Simulation summary

At the LDA level, a V(C)⁰ center (next to 3 Ta and 2 Ti) in Ta3TiC3Si [Cm] (supercell of 24 atoms) shows a density of states within about 0.4 eV of the Fermi level of 0.387 states/eV per atom.

At the HSE06 level, Sc2IrCo (110) [Fm-3m] (d_slab = 8.9 Å) shows a work function of 4.0 eV.

According to LDA, Mg4IrNiIn2 [P-6m2] has a density of states within about 0.4 eV of the Fermi level of 0.492 states/eV per atom.

According to r2SCAN+rVV10, MnRh2Ga (110) [Fm-3m] (d_slab = 6.3 Å) has a work function of 4.6 eV.

According to HSE06, CuGeAsS [R3m] (remark: doubtful: it includes the strain energy of another functional's geometry) has a formation energy of -0.3 eV/atom.

According to M06, hafnium(IV) silicate [I4_1/amd] has a theoretical widest gap near the Fermi level of 7.984 eV and a theoretical gap between filled and empty levels of 7.984 eV. As measured, HfSiO4 (amorphous) has a band gap of 6.0 eV.

At the rVV10 level, a Ta(W) center (site 1 of 3) in NbW3Se7Te [P3m1] (1 out of 9) shows a density of states within about 0.4 eV of the Fermi level of 0.392 states/eV per atom.

At the GGA-PBEsol level, the (001) surface of Hf2CoNi6 [C2/m] (11.9 Å film) shows a surface energy of 2.5 J/m2.

According to GGA-PBEsol, RbAg3Te2 (110) [C2/m] (d_slab = 8.7 Å) has a mean distance to the nearest neighbour of 2.855 Å, a distance between the film's outermost nuclei of 7.684 Å and a shortest distance between two atoms of 2.602 Å.

At the r2SCAN+D3(BJ) level, TiSnS3Se [Cm] shows a formation energy of -1.0 eV/atom.

According to MACE-MPA-0 (machine-learned potential), a V(Nb)⁰ center in NbCoP [P31m] (27-atom cell, μ_i = μ_i(pure element)) has a formation energy of 2.0 eV.

According to PET-OMAD-S (machine-learned potential), an In(Ag) center in Ta8Ag [I4/mmm] (1 out of 5) has a substitution energy of -0.4 eV.

According to vdW-DF2, a Cu(W) center in scheelite-type barium tungsten oxide [I4_1/a] (1 out of 4) (remark: doubtful: it includes the strain energy of another functional's geometry) has a substitution energy of 12.7 eV.

At the r²SCAN level, a V(As)⁰ center (4-fold site) in Ba2Ag4BiAs3 [P-4m2] (supercell of 30 atoms) shows a density of states within about 0.4 eV of the Fermi level of 0.270 states/eV per atom.

According to OFR2, the (110) surface of MgYNiCu [F-43m] (11.4 Å film) has a theoretical band gap of 0.0 eV.

According to r²SCAN, W substituting for Hf in HfNi2Si2 [I4/mmm] (1 in 9) has a density of states within about 0.4 eV of the Fermi level of 0.504 states/eV per atom.

According to PBEsol+SOC, a Co(Pt) center in Fr2PtH2 [I4/mmm] (1 out of 5) (remark: doubtful: the moment doesn't fit the electron count, so bands are partly filled on this k-mesh) has a net spin moment of the cell of 1.112 μB, a largest spin moment on one atom of 1.284 μB and a largest orbital moment on one atom, in size of 0.324 μB.

According to DSH, an In(Nb) center in fergusonite yttrium orthoniobate (1 out of 4) (remark: doubtful) has a theoretical widest gap near the Fermi level of 3.739 eV. In experiments on undoped YNbO4 (monoclinic fergusonite, C2/c), the band gap is 4.55 eV (powder, UV-vis diffuse reflectance).

According to GGA-PBEsol, BaSr3V2O8 [Amm2] has a density of states within about 0.4 eV of the Fermi level of 0.310 states/eV per atom, a spin polarisation near the Fermi level of 69.67 %, a largest spin moment on one atom of 0.744 μB and an energy of mixing from Sr2VO4 and Ba2VO4 in the I4/mmm structure of 11.69 meV/atom.

At the HSE06 level, Ta2NbGa2 (100) [P4/mbm] (d_slab = 3.4 Å) shows a density of states within about 0.2 eV of the Fermi level of 0.736 states/eV per atom.

According to GGA-PBEsol, Tl substituting for In in TiAl3-type Pd3In [I4/mmm] (1 in 8) has a density of states within about 0.4 eV of the Fermi level of 0.582 states/eV per atom.

At the HSE06 level, a V(Zn)⁰ center in RhZnSb [F-43m] (24-atom cell, μ_i = μ_i(pure element)) (remark: doubtful: it includes the strain energy of another functional's geometry) shows a formation energy of 1.3 eV.

According to GGA-PBEsol, TaNbNi6 [Cmmm] has a density of states within about 0.4 eV of the Fermi level of 0.478 states/eV per atom and an energy of mixing from TaNi3 and NbNi3 in the I4/mmm structure of 0.061 meV/atom.

At the HISS+SOC level, NaSr3Sb2H (010) [Immm] (d_slab = 12.2 Å) shows a theoretical smallest direct gap of 0.542 eV.